Calculated properties

compound	symmetry	case	theory	remark	formation energy from the elements [eV/atom]	experiment
Sn2Pb6Se5Te2S	Pm	-	GGA-PBE	doubtful: it includes the strain energy of another functional's geometry	-0.47	-
GeSb2Se2Te2	R3m	two-dimensional structure, 1 layer	rev-vdW-DF2	-	-0.11	-
Ti5TaAl2C4	P3m1	-	RPBE	-	-0.78	-
TiNbO4	I-4m2	-	LDA	doubtful: it includes the strain energy of another functional's geometry	-3.14	-
PtAu	P-6m2	-	PET-OMAD-S (machine-learned potential)	-	0.05	-
SnSiC2	R3m	-	LDA	doubtful: it includes the strain energy of another functional's geometry	0.41	-
Ge4Te3Se	R3m	-	GGA-PBE	-	-0.12	-
In3Al2GaSe6	-	two-dimensional structure	PBE+rVV10L	doubtful: it includes the strain energy of another functional's geometry	-0.52	-
Ba4Nb2O9	P6_3/m	-	LDA	doubtful: it includes the strain energy of another functional's geometry	-3.28	-
tantalum pentoxide	Pbam	-	LDA	-	-3.01	Ta2O5 (phase not stated): formation enthalpy -2100 kJ/mol (298 K)
2H-tantalum disulfide	-	-	PET-OMat-S (machine-learned potential)	doubtful: it includes the strain energy of another functional's geometry	-1.03	formation enthalpy -354 kJ/mol (powder, Kubaschewski's thermochemical tables)
Pb4SnSe5	R-3m	-	AM05	doubtful: it includes the strain energy of another functional's geometry	-0.53	-
In3Al3As2PBi3	Cm	-	PET-OMat-S+D3(BJ) (machine-learned potential)	-	-0.02	-
yttrium tantalate	P2_1	-	GGA-PBE	doubtful: it includes the strain energy of another functional's geometry	-3.17	YTaO4 (M' monoclinic, P2/c): formation enthalpy -3.571 eV/atom (powder, 298 K, oxide melt solution calorimetry with literature oxide enthalpies)
zircon-type ScPO4	I41/amd	-	GGA-PBE	doubtful: it includes the strain energy of another functional's geometry	-2.90	-
Hf5Zr	P-6m2	-	r²SCAN	doubtful: it includes the strain energy of another functional's geometry	0.01	-